First-principles data

Within HSE06, Na2SbAsO6 (R3) is found to have a calculated band gap E$_g$ of 4.92 eV.
Within HSE06, InMo$_3$S$_3$ (P6$_3$/m) is found to have a calculated band gap E$_g$ of 0.00 eV.
Mg$_3$Zn$_{11}$O$_{14}$ (P3) was studied in HSE06, where its calculated band gap E$_g$ equals 3.04 eV.
Within r²SCAN, Li$_4$CaO (P4/nmm) is found to have a calculated band gap E$_g$ of 0.00 eV.
Within HSEsol, Cu$_{16}$Be$_7$SnGeSi$_7$Te$_{32}$ (P-42m) is found to have a calculated band gap E$_g$ of 0.35 eV.
Ca$_{16}$Ti$_{15}$TeO$_{48}$ (P1) was studied in r2SCANh, where its calculated band gap E$_g$ equals 2.01 eV.
Zn$_{23}$Be$_2$S$_{24}$ (P1) was studied in HSE06, where its calculated band gap E$_g$ equals 2.76 eV.
Within HSE06, Ca3Cu12BeO16 (Fmm2) is found to have a calculated band gap E$_g$ of 2.25 eV.
Within r2SCANh, Mg$_{11}$GaSe$_4$S$_8$ (P1) is found to have a calculated band gap E$_g$ of 1.97 eV.
Within r2SCANh, Sr$_{16}$Ca$_7$AlVW$_7$O$_{48}$ (P1) is found to have a calculated band gap E$_g$ of 3.65 eV.
Dy4InGa3O12 (Ia-3) was studied in HSE06 (remark: 4f levels left out), where its calculated band gap E$_g$ equals 4.72 eV.
Lu$_2$BeO$_4$ (Pnma) was studied in HSE06, where its calculated band gap E$_g$ equals 5.64 eV.
Within r²SCAN, Sr$_2$CO$_4$ (Pnma) is found to have a calculated band gap E$_g$ of 6.02 eV.
Within HSE06, TlIn$_2$Ga$_2$O$_6$(AsO$_4$) (R-3) is found to have a calculated band gap E$_g$ of 2.52 eV.
Within r²SCAN, Sc$_2$ZrSi$_2$ (P4/mbm) is found to have a calculated band gap E$_g$ of 0.00 eV.
Li$_2$GeSe$_3$ (P2$_1$/c) was studied in HSE06, where its calculated band gap E$_g$ equals 2.52 eV.
Within HSE06, Sr$_4$Sb$_2$O (I4mm) is found to have a calculated band gap E$_g$ of 1.57 eV.
Ac$_3$Si$_6$N$_{11}$ (P4bm) was studied in HSE06, where its calculated band gap E$_g$ equals 4.57 eV.
Within HSE06, Ca$_9$Sc$_2$O$_{12}$ (P-3m1) is found to have a calculated band gap E$_g$ of 5.45 eV.
Within r²SCAN, Li$_3$Ti$_3$Ta$_5$Ir$_8$Si$_8$ (R3m) is found to have a calculated band gap E$_g$ of 1.04 eV.
LaAl$_3$O$_6$ (C2/c) was studied in HSE06, where its calculated band gap E$_g$ equals 5.74 eV.
Within r²SCAN, Ti$_{19}$N$_{20}$ (P4/mmm) is found to have a calculated band gap E$_g$ of 0.00 eV.
Measurements on Nb2SiTe4 (P21/c) find a band gap of 0.3 eV (monoclinic layered, single crystal, 77 K, ARPES). Within r2SCAN+rVV10, Nb$_2$SiTe$_4$ (P2$_1$/c) is found to have a calculated band gap E$_g$ of 0.16 eV.
Experimentally, TlGaTe2 (I4/mcm) has a band gap of 1.2 eV (indirect). Within HSE06, thallium gallium telluride (C2) is found to have a calculated band gap E$_g$ of 1.49 eV.
In experiments on PrScO3 (Pnma), the band gap is 4.74 eV. praseodymium scandate (Pnma) was studied in DD-r2SCANH (remark: 4f levels left out), where its calculated band gap E$_g$ equals 6.94 eV.
Within HSE06+D3, TlGa$_2$(OH)$_6$F$_3$ (P-3c1) is found to have a calculated band gap E$_g$ of 4.32 eV.
Within LDA, Pd$_4$Te (P-42$_1$c) is found to have a calculated band gap E$_g$ of 0.00 eV.
As measured, In0.8Ga0.2As (alloy, zinc blende, F-43m) has a band gap of 0.52 eV (film, 300 K, photoluminescence). In$_4$GaAs$_5$ (R3m) was studied in r2SCAN+rVV10, where its calculated band gap E$_g$ equals 0.00 eV.
KB$_4$CN$_3$ (Cmcm) was studied in HSE06, where its calculated band gap E$_g$ equals 2.60 eV.
Within HSE06, Mg$_3$ZnO$_4$ (I4/mmm) is found to have a calculated band gap E$_g$ of 4.42 eV.
Within HSE06, Ba2InAs2F (I-42d) is found to have a calculated band gap E$_g$ of 1.44 eV.
CaP2O6N2H6 (P-3) was studied in r2SCAN+rVV10, where its calculated band gap E$_g$ equals 6.14 eV.